HSE06 hybrid DFT predicts that RbSbTe2 in P63/mmc has a calculated E_g^dir of 1.56 eV.
r2SCAN meta-GGA gives GaMn3N in No. 221 a mean atomic volume of 12.7 Å³ per atom. As measured, it has a volume of 11.85 Å³/atom (diffraction).
DFT (PBE) gives CrF6NaTl2 in No. 225 a mean atomic volume of 15.9 Å³ per atom.
r2SCAN meta-GGA gives Cs2Ta4O11 in P-3m1 a ρ_calc of 7.69 g/cm^3 and an E_coh per atom of 6.71 eV atom⁻¹.
r2SCAN meta-GGA gives PbPdRh in No. 62 a ρ_calc of 13.35 g/cm^3, an E_coh per atom of 4.25 eV atom⁻¹ and a N(E_F) of 0.62 per eV per atom.
HSE06 hybrid DFT predicts that Sr9Dy4Ga2O18 in P-3c1 has a mean atomic volume of 14.8 Å³ per atom.
r²SCAN+U gives LiMnCrO4 in Pmc21 a calculated bandgap of 1.03 eV.
DFT (PBE) predicts that Cs10Pd3Pt2 in No. 71 has a ρ_calc of 4.56 g/cm^3, a signed distance to the hull of all other phases (positive above) of 36 meV atom⁻¹ and an E_coh per atom of 1.94 eV atom⁻¹.
the learned potential PET-MAD, at its own relaxed structure and not DFT's predicts that BN3Re in No. 186 has a mean atomic volume of the MLFF-optimized structure of 7.98 Å³ per atom, an E_f (MLIP energies, MLIP-relaxed geometries) of -0.211 eV atom⁻¹ and a ML-potential decomposition energy (negative if stable, all structures relaxed with the same potential) of 378 meV atom⁻¹.
DFT (PBE) gives O3SiSr in No. 4 a net magnetization of 0.00 μ_B/atom.
DFT (PBEsol) gives Ce2MnN3 in Immm a ΔE(f → empty bands) in the Hubbard-I limit of 0.7 eV.
r²SCAN+U+rVV10 predicts that CoO4Te in No. 109 has a ρ_calc of 6.28 g/cm^3 and a N(E_F) of 0.059 per eV per atom.